Calculated properties

1. lanthanum aluminate [Imma]: PET-OMat-S (machine-learned potential) volume 11.1 Å³ per atom [observed: LaAlO3 (Pm-3m): volume 11.11 Å³/atom (diffraction)]